orthorhombic MgCd2Zn2S5 (#44) (-0.5% isotropic strain within the (001) plane) was studied in r²SCAN, where its calculated smallest direct gap equals 2.175 eV.

Within HSE06, tetragonal Ba3In2O6 (#139) (+2% isotropic strain within the (110) plane) is found to have a calculated smallest direct gap of 2.701 eV.

orthorhombic Bi2Te5 (#43) was studied in HSE06, where its calculated smallest direct gap equals 0.979 eV.

hexagonal LuNbN2 (#194) was studied in HSE06, where its calculated smallest direct gap equals 0.700 eV, its hole mass (harmonic mean over directions) equals 0.103 m_e, its shear modulus (Hill average) equals 194.9 GPa, its Young's modulus (Hill average) equals 470.3 GPa, its elastic constant C11 equals 516.1 GPa and its elastic constant C12 equals 147.9 GPa.

Within r²SCAN, tetragonal lithia (#136) (relaxed from the Pnnm structure) is found to have a calculated smallest direct gap of 4.214 eV.

monoclinic strontium dialuminate (#15) (+2% strain applied along the [010] axis) was studied in optB86b-vdW, where its calculated smallest direct gap equals 3.717 eV. Experimentally, SrAl4O7 (C2/c) has an optical gap of 5.11 eV (powder, doped with 15% Dy3+, combustion synthesis, UV absorption).

Within HSE06, trigonal HgZn7Se8 (#156) is found to have a calculated smallest direct gap of 1.352 eV.

Within DSH, hexagonal MgZnO2 (#186) (P = 3 GPa) is found to have a calculated smallest direct gap of 4.936 eV. Experimentally, MgZnO2 (alloy, P63mc) has a band gap of 4.5 eV (film).

Within HSE06, tetragonal NaAlSiO4 (#82) is found to have a calculated smallest direct gap of 6.720 eV.

monoclinic YPb2NbO6 (#12) was studied in MGGAC, where its calculated smallest direct gap equals 2.593 eV.

Within GW (G₀W₀@PBE), KNa2Sb (Fm-3m) (+0.8% biaxial strain in the (001) plane) is found to have a calculated smallest direct gap of 1.523 eV. Experiment gives unstrained KNa2Sb (Fm-3m) a band gap of 1.0 eV.

Within HSE06, monoclinic cesium hydrogen sulfide (#11) (-1% isotropic strain within the (010) plane) is found to have a calculated smallest direct gap of 4.283 eV.